Calculated properties

orthorhombic Ge3Si5 [#38], ε_[010] = -2.4%, uniaxial; r2SCAN; cell volume per atom: 20.8 Å³ per atom
tetragonal SrCaMn2Bi4 [#99]; PBE (remark: not the ground state); spin polarization near the Fermi level: -22.38 %; maximum site-projected spin moment: 3.634 Bohr magnetons
tetragonal InAlO2 [#123]; PBE+D3(BJ); theoretical band-gap energy: 0.00 eV
trigonal Ge2SbBiS5 [#156]; HSE06; theoretical smallest valence-to-conduction band gap at the same k-point: 0.857 eV
BiSbS3, two-dimensional (2D) nanosheet, uniaxially strained in-plane by -1.5%, normal to a shortest lattice vector; LDA; theoretical smallest valence-to-conduction band gap at the same k-point: 1.168 eV
ScGaAl2N4 [Cm], +2.4% biaxial strain in the (010) plane, other dimensions held; PBE; theoretical band-gap energy: 2.53 eV
trigonal Mg3SSeTe [#156]; PBEsol (remark: without LO-TO splitting); highest phonon wavenumber at q = 0 (without LO–TO splitting): 351 cm-1
V6As5P [P-62m], at 1.5 GPa; PBEsol; electronic DOS in a window of about ±0.4 eV centered on the Fermi energy: 0.685 states/eV per atom
GeSc2SeTe3, two-dimensional (2D) nanosheet, +1% in-plane biaxial strain; MS2 (remark: doubtful); IP: 4.80 eV
cubic TlCl [#225]; rSCAN; bulk modulus B0: 23 GPa; vs experiment: TlCl (Pm-3m): bulk modulus 23.5 GPa
orthorhombic LiAgH2O2 [#28], at 6 gigapascals; PBEsol (remark: doubtful); length of lattice vector c: 2.803 angstrom; mean nearest-neighbour distance: 1.360 angstrom
AlB2-type ScB2 [#191], at 3 gigapascals; r2SCAN; cell volume per atom: 9.9 Å³ per atom; vs experiment: ScB2 (P6/mmm) at ambient pressure: volume 10.08 Å³/atom (diffraction)
zinc-blende BN, +2% biaxial strain parallel to (001); PBE; cell volume per atom: 6.1 Å³ per atom; vs experiment: unstrained BN (F-43m): volume 5.91 Å³/atom (diffraction)
rhombohedral Ga7P6As [#160], under +6.75% shear between [0001] and [1-100]; PBE; electron effective mass: 0.18 m₀
monoclinic LaYSc2O6 [#8], +2% biaxial strain parallel to (001); SevenNet-0 (machine-learned potential); strain energy: 2.665 meV per atom; mean biaxial stress (tension positive): 1.556 GPa
Nb2S3Se [P-3m1], P-3m1 order with 5% unlike pairs; PBE+D3(BJ); formation energy: -1.08 eV/atom
orthorhombic SrPbZr2O6 [#25], ε_[010] = -2.4%, uniaxial; HSE06@PBE (remark: doubtful: the step to a band edge, which was taken from another method's bands, may not hold here); theoretical smallest valence-to-conduction band gap at the same k-point: 4.983 eV
Hf2ZrS3Se3, two-dimensional (2D) nanosheet, uniaxially strained by +1% along a shortest lattice vector; HSE06@PBE; IP: 6.28 eV
orthorhombic Sc3GaN4 [#65]; SevenNet-l3i5 (machine-learned potential); cell volume per atom: 11.2 Å³ per atom
monoclinic MgSn5O6 [#6]; GW (G0W0 from PBE); theoretical band-gap energy: 1.63 eV
tetragonal Cd4SSe3 [#123]; HSE06; theoretical smallest valence-to-conduction band gap at the same k-point: 1.236 eV
rhombohedral CdZn2O3 [#146], at 5 gigapascals; PBEsol; lattice parameter along the a axis: 5.721 angstrom; length of lattice vector c: 16.12 angstrom; mass density: 6.349 g/cm^3; mean nearest-neighbour distance: 1.980 angstrom
B2 MgAu; WC; electronic DOS in a window of about ±0.2 eV centered on the Fermi energy: 0.281 states/eV per atom; mean magnitude of the group velocity on the Fermi surface: 13.44 10⁵ m/s; Drude ħω_p (rms average over x, y and z): 8.849 eV; ρ0λ averaged over transport directions: 8.681 10⁻¹⁶ Ω m²
monoclinic ZrPt2NiGe4 [#6], ε_[010] = -1%, uniaxial; r2SCAN; electronic DOS in a window of about ±0.2 eV centered on the Fermi energy: 0.452 states/eV per atom